- high quartz (silicon dioxide): PET-OMat-S (machine-learned potential) V/N 14.0 Å³ per atom; vs experiment: volume 13.23 Å³/atom (diffraction)
- vacancy-ordered double perovskite rubidium hexachlorotellurate(IV) in #225: HSE calculated Eg 3.49 eV; vs experiment: optical gap 2.38 eV (300 K, diffuse reflectance)
- In2Ga in P-62m: rev-vdW-DF2 formation energy per atom 0.03 eV/atom
- tantalum tungsten titanium carbide Ta4WTi2C7 in #8, -1.6% biaxial strain parallel to (001): GGA-PBE V/N 10.6 Å³ per atom
- RbLiTaNbO6 in R3m: LDA V/N 12.4 Å³ per atom
- Ta2NbCo9 intermetallic in #164, under 7.5 GPa: revTPSS D(E) averaged from about 0.4 eV below to about 0.4 eV above EF 0.894 states/eV per atom
- aluminium nitride in #216: GW (G0W0@PBE) calculated Eg 4.61 eV; vs experiment: band gap 5.34 eV (zincblende)
- potassium lanthanum hafnium oxide KLaHf2O6 in #38: GGA-PBEsol ρ 7.576 g/cm³, mean nearest-neighbour (NN) spacing 2.183 Å, unit cell dimension a 8.260 Å, b 5.771 Å, c-axis length 5.803 Å, mean distance d_avg of the 6 nearest atoms from the Hf site 2.067 Å
- GeTi3Se8 in #115, under 1 GPa: LDA D(E) averaged from about 0.4 eV below to about 0.4 eV above EF 0.438 states/eV per atom
- BeAu4S6 in R-3m: GGA-PBE formation energy per atom -0.05 eV/atom
- FePd in Pm-3m: GGA-PBEsol (remark: not the ground state) V/N 13.5 Å³ per atom
- CdFe2O4 in I41/amd: r²SCAN magnetization M 0.00 μB per atom
- MnP-type NiSi in Pnma, -2% biaxial strain in the (001) plane: GGA-PBE V/N 12.0 Å³ per atom; vs experiment: unstrained NiSi (Pnma): volume 12.15 Å³/atom (diffraction)
- cobalt manganese ruthenium oxide Co3Mn2RuO8 in #12: PBE+U magnetization M 0.50 μB per atom
- 2H-aluminium phosphide: PET-OMAD-S (machine-learned potential) lowest zone-center optical phonon frequency (negative if imaginary) 95.34 cm-1
- Be2Zn2S3Se in #156: PET-OMat-S (machine-learned potential) V/N 18.1 Å³ per atom